Computed values

## MgO2Zn (space group R-3m, No. 166)
rigid-ion Morse (force field) results
relative energy vs. the Cm polymorph: -95.47 meV per atom

## In2Al2SbAs3 (space group Pm)
DFT (LDA) results
remark: without LO-TO splitting
highest Γ-point phonon frequency: 356 1/cm

## AsClLi2 (space group P-6m2, No. 187), at 2 GPa
PET-OMAD-S (machine-learned potential) results
V/N: 17.1 Å^3/atom

## ClNbSb (space group R3m, No. 160)
PBE+D3(BJ) results
electronic DOS in a window of about ±0.2 eV centered on the Fermi energy: 0.510 states/eV per atom
average electron speed at the Fermi level: 4.320 10⁵ m/s

## CoGe2Pt3Si2 (space group Pm, No. 6)
vdW-DF-cx results
V/N: 15.0 Å^3/atom

## tetragonal rutile O2V
DFT-PBEsol results
net magnetization: 0.33 μB/atom

## Li2NbS6Ta (space group P4/m, No. 83)
SevenNet-l3i5 (machine-learned potential) results
G_VRH: 26.56 GPa
Young's modulus (Voigt–Reuss–Hill average): 71.01 GPa
elastic constant C11: 99.83 GPa
elastic constant C12: 67.52 GPa
elastic constant C13: 33.80 GPa
elastic constant C33: 191.7 GPa

## GeMgO3 (space group C2/m, No. 12), -0.75% strain applied along the [100] axis
HSE06@PBE results
computed band gap Eg: 4.47 eV
observed: unstrained GeMgO3 (Pbca): optical gap = 5.68 eV (polycrystal, 295 K, diffuse reflectance)

## A15 V3Si (space group Pm-3n), +1% biaxial strain in the (001) plane
SevenNet-0 (machine-learned potential) results
V/N: 13.2 Å^3/atom
observed: unstrained V3Si (Pm-3n): volume = 13.03 Å³/atom (diffraction)

## Pb3S5SeZn3 (space group P3m1, No. 156)
DFT (LDA) results
electron band mass: 1.13 m_0

## CaOsS3 (space group I4/mcm, No. 140)
MACE-MPA-0 (machine-learned potential) results
elastic constant C44: 8.48 GPa

## α-MnTe (space group P63/mmc), -4.5% uniaxial strain along [0001]
DFT-PBE results
average electron speed at the Fermi level: 2.703 10⁵ m/s
largest local magnetic moment (spin contribution): 3.935 μ_B
ΔE vs. the undeformed cell: 8.356 meV per atom
axial stress under uniaxial loading (tensile positive): -2.283 GPa
observed: unstrained MnTe (NiAs type, P63/mmc): ordered moment = 5 μB (for Mn)

## Ba2YCu3O8 (space group P4/mmm)
DFT-PBEsol results
V/N: 12.1 Å^3/atom

## CNa4O6Si (space group C2, No. 5)
MACE-MPA-0 (machine-learned potential) results
V/N: 13.3 Å^3/atom

## AgBiCoO4 (space group R-3, No. 148)
PBE+U results
V/N: 16.4 Å^3/atom

## Ge4Pd3Pt (space group Pm, No. 6)
DFT-PBE results
V/N: 16.9 Å^3/atom